Simulation summary

Experimentally, MgLa2TiO6 (P21/c) has a highest zone-centre phonon of 722.2 cm⁻¹ (powder, Raman). With PBEsol, we obtain for MgLa₂TiO₆ in C2/m (remark: without LO-TO splitting) a highest phonon wavenumber at q = 0 (without LO–TO splitting) of 716 1/cm.
Calculations on In3AlAs2Bi2 in P3m1 with PBEsol (remark: without LO-TO splitting) yield a highest phonon wavenumber at q = 0 (without LO–TO splitting) of 312 1/cm.
With r2SCAN, we obtain for Sc₂RhPt in P4/mmm (remark: without LO-TO splitting) a highest phonon wavenumber at q = 0 (without LO–TO splitting) of 311 1/cm.
Calculations on B₇P₂As₃Sb₂ in R3m (+3.6% biaxial strain in the (11-20) plane) with r2SCAN (remark: without LO-TO splitting) yield a highest phonon wavenumber at q = 0 (without LO–TO splitting) of 707 1/cm.
Calculations on NiAu₂In in P4/mmm with PET-OMat-S (machine-learned potential) (remark: without LO-TO splitting) yield a highest phonon wavenumber at q = 0 (without LO–TO splitting) of 163 1/cm.
With PET-OMAD-S (machine-learned potential), we obtain for Ba₃Si₅ in P6̄2m (remark: without LO-TO splitting) a highest phonon wavenumber at q = 0 (without LO–TO splitting) of 423 1/cm.
Calculations on Ba₂BN₂Br in R3̄m with r2SCAN (remark: without LO-TO splitting) yield a highest phonon wavenumber at q = 0 (without LO–TO splitting) of 1737 1/cm.
With PBEsol, we obtain for HfAlSi in P6̄2m (remark: without LO-TO splitting) a highest phonon wavenumber at q = 0 (without LO–TO splitting) of 393 1/cm.
Calculations on CaAu₂GeS₂Se₂ in C2 with r2SCAN (remark: without LO-TO splitting) yield a highest phonon wavenumber at q = 0 (without LO–TO splitting) of 360 1/cm.
Calculations on Mg₂Zr₂Cd in I4/mmm with HSE06 (remark: without LO-TO splitting) yield a highest phonon wavenumber at q = 0 (without LO–TO splitting) of 252 1/cm.
With r2SCAN, we obtain for LiNbO3-type MgSnO₃ (remark: without LO-TO splitting) a highest phonon wavenumber at q = 0 (without LO–TO splitting) of 699 1/cm.
With PBEsol, we obtain for BaAg₂AlSn in Imm2 (remark: without LO-TO splitting) a highest phonon wavenumber at q = 0 (without LO–TO splitting) of 272 1/cm.
With HISS+SOC, we obtain for Cu₂ZnGeS₃Te in Cm (remark: without LO-TO splitting) a highest phonon wavenumber at q = 0 (without LO–TO splitting) of 388 1/cm.
Calculations on ordered In₀.₈Al₀.₂Sb in I4̄ with r2SCAN (remark: without LO-TO splitting) yield a highest phonon wavenumber at q = 0 (without LO–TO splitting) of 293 1/cm.
Calculations on MnFe₂Si in Fm3̄m (+0.75% uniaxial strain along [001]) with PET-OMat-S (machine-learned potential) (remark: without LO-TO splitting) yield a highest phonon wavenumber at q = 0 (without LO–TO splitting) of 339 1/cm.
With r2SCAN, we obtain for NiP₂ in Pnnm (remark: without LO-TO splitting) a highest phonon wavenumber at q = 0 (without LO–TO splitting) of 476 1/cm.
Calculations on CaLaAsTe in R3m with PET-OMAD-S (machine-learned potential) (remark: without LO-TO splitting) yield a highest phonon wavenumber at q = 0 (without LO–TO splitting) of 192 1/cm.
Calculations on ordered TiPtNiIn₀.₅Al₀.₅ in P4̄m2 (+0.5% uniaxial strain along [001]) with SevenNet-0 (machine-learned potential) (remark: without LO-TO splitting) yield a highest phonon wavenumber at q = 0 (without LO–TO splitting) of 285 1/cm.
Calculations on LaPdAuZn in R3m (on the lattice of LaPdCuZn) with PBEsol (remark: without LO-TO splitting) yield a highest phonon wavenumber at q = 0 (without LO–TO splitting) of 215 1/cm.
With r2SCAN, we obtain for La₆MnZnN₂ in I4/mmm (+2.4% biaxial strain in the (110) plane) (remark: doubtful: the cell isn't fully relaxed; without LO-TO splitting) a highest phonon wavenumber at q = 0 (without LO–TO splitting) of 307 1/cm.
With PET-OMat-S (machine-learned potential), we obtain for Ni₅GeAl in P4/mmm (remark: without LO-TO splitting) a highest phonon wavenumber at q = 0 (without LO–TO splitting) of 378 1/cm.
Calculations on CaLaIrIn in Amm2 with PET-MAD-S 1.6 (machine-learned potential) (remark: without LO-TO splitting) yield a highest phonon wavenumber at q = 0 (without LO–TO splitting) of 174 1/cm.
Calculations on BaNiSnGe2 in I4mm with PBEsol (remark: without LO-TO splitting) yield a highest phonon wavenumber at q = 0 (without LO–TO splitting) of 207 1/cm.
Calculations on Sr₄N₂HI in R3̄m with optB88-vdW (remark: without LO-TO splitting) yield a highest phonon wavenumber at q = 0 (without LO–TO splitting) of 750 1/cm.